Formula & Space group & System & Method & Remark & Result & experiment \\
\hline
cubic aluminum nitride & F-43m, No. 216 & +1% (001) biaxial strain & GW (G0W0@PBE) & - & calculated minimum vertical band gap 5.499 eV & AlN (F-43m): smallest direct gap = 5.93 eV (film, spectroscopic ellipsometry) \\
CdPb$_3$Ga$_4$O$_{10}$ & P1, No. 1 & - & GW (G0W0@r²SCAN) & - & calculated minimum vertical band gap 3.991 eV & - \\
Mg$_2$Zn$_5$O$_7$ & R3m, No. 160 & - & HISS & - & calculated minimum vertical band gap 3.700 eV & - \\
CaMgHgF$_6$ & Imm2, No. 44 & - & TM & - & calculated minimum vertical band gap 3.074 eV & - \\
trigonal selenium & P3$_1$21, No. 152 & uniaxial [0001] strain of +2% & LDA (VWN) & - & calculated minimum vertical band gap 0.681 eV & unstrained Se (P3221): smallest direct gap = 1.95 eV (at an unstated temperature) \\
GaAlN$_2$ & Pmmn, No. 59 & (100) in-plane biaxial strain of -3%, no out-of-plane cell relaxation & MN12-SX & - & calculated minimum vertical band gap 4.457 eV & - \\
In4S2Te3Se & P1 & +2% biaxial strain in the (010) plane, other dimensions held & DD-RSH-CAM & - & calculated minimum vertical band gap 2.215 eV & - \\
Ag$_2$MgGeS$_2$Te$_2$ & Fmm2, No. 42 & - & DFT-HSE06 & - & calculated minimum vertical band gap 0.849 eV & - \\
RbCuSe & P6$_3$/mmc, No. 194 & - & OFR2 & - & calculated minimum vertical band gap 0.357 eV & - \\
SnAs$_2$O$_6$F$_2$ & P-3m1, No. 164 & - & HSE06+D3 & doubtful: two programs disagree under rVV10 & calculated minimum vertical band gap 4.170 eV & - \\
scandium vanadate & P2/c, No. 13 & P = 3 GPa & RS-DDH & - & calculated minimum vertical band gap 3.639 eV & ScVO4 (I41/amd) at ambient pressure: optical gap = 3.49 eV (77 K, lowest band of the luminescence excitation spectrum) \\
Cd1 Cu2 Ge1 S1 Se3 & Cm, #8 & at 4 GPa & HSE12s & - & calculated minimum vertical band gap 1.406 eV & - \\
TiAs$_2$O$_6$F$_2$ & P-3m1, No. 164 & - & HSE06+D3 & - & calculated minimum vertical band gap 4.284 eV & - \\
BeZn$_3$S$_4$ & P-43m, No. 215 & - & DD-r²SCANH & - & calculated minimum vertical band gap 4.520 eV & - \\
AsNO & P3$_2$, No. 145 & in the PNO lattice & MS1 & - & calculated minimum vertical band gap 3.228 eV & - \\
bismuth vanadate & C2/m, No. 12 & - & DFT-HSE06 & - & calculated minimum vertical band gap 3.977 eV & - \\
Si$_3$H$_{12}$GaN & R3m, No. 160 & - & HSE06+D3 & - & calculated minimum vertical band gap 5.626 eV & - \\
scheelite-type BaWO4 & I41/a & -3% biaxial strain in the (001) plane & GW (G0W0@HSE06) & - & calculated minimum vertical band gap 7.546 eV & - \\
rutile SnO2 & P42/mnm & -3% biaxial strain in the (110) plane & DFT-HSE06 & - & calculated minimum vertical band gap 3.447 eV & unstrained SnO2 (P42/mnm): band gap = 3.6 eV (bulk) \\
BaCu2GeSe4 & I222 & -0.75% biaxial strain in the (001) plane & DFT-HSE06 & - & calculated minimum vertical band gap 1.219 eV; energy difference ΔE with respect to the unstrained lattice 0.596 meV per atom; average in-plane stress (tensile positive) -0.487 GPa & unstrained BaCu2GeSe4 (P3121): optical gap = 1.91 eV (at an unstated temperature) \\
RbNaZn$_2$Sb$_2$ & P-3m1, No. 164 & - & PBE0 & - & calculated minimum vertical band gap 2.032 eV & - \\
barium hexafluorostannate & Fm-3m, No. 225 & - & DFT (LDA) & - & calculated minimum vertical band gap 5.734 eV & - \\
Ba4N2HI & R-3m & - & DFT-PBEsol & - & calculated minimum vertical band gap 1.077 eV & - \\
Ca3ZnO4 & Cmmm & - & revTPSS & - & calculated minimum vertical band gap 2.994 eV & - \\
rock-salt lead sulfide & - & +3% [110] uniaxial strain, lateral dimensions fixed & rVV10 & - & calculated minimum vertical band gap 0.479 eV & unstrained PbS (rocksalt, Fm-3m): smallest direct gap = 0.41 eV (300 K, direct) \\
monoclinic AlNbO4 & C2/m & - & DFT-r2SCAN & - & calculated minimum vertical band gap 4.267 eV & - \\
RbAuH$_2$I$_4$ & I222, No. 23 & - & DFT-HSE06 & - & calculated minimum vertical band gap 3.321 eV; hole effective mass (harmonic mean over directions) 1.121 m_0 & - \\
RbAgTl$_2$BrCl$_3$ & Pm, No. 6 & in the RbKTl$_2$BrCl$_3$ lattice & RS-DDH & - & calculated minimum vertical band gap 4.758 eV & - \\
Rb$_2$BaSrSb$_2$ & P-4m2, No. 115 & - & DFT-HSE06 & - & calculated minimum vertical band gap 1.610 eV; hole effective mass (harmonic mean over directions) 1.088 m_0 & - \\
bismuth indate & Cm, No. 8 & - & DFT (LDA) & - & calculated minimum vertical band gap 3.088 eV & - \\
Ag$_3$TiF$_7$ & R3m, No. 160 & uniaxial [11-20] strain of -1% & DFT-HSE06 & - & calculated minimum vertical band gap 3.456 eV & - \\
LaYMo$_2$N$_6$ & Pm, No. 6 & +2.4% [001] uniaxial strain, lateral dimensions fixed & DFT-HSE06 & - & calculated minimum vertical band gap 2.171 eV & - \\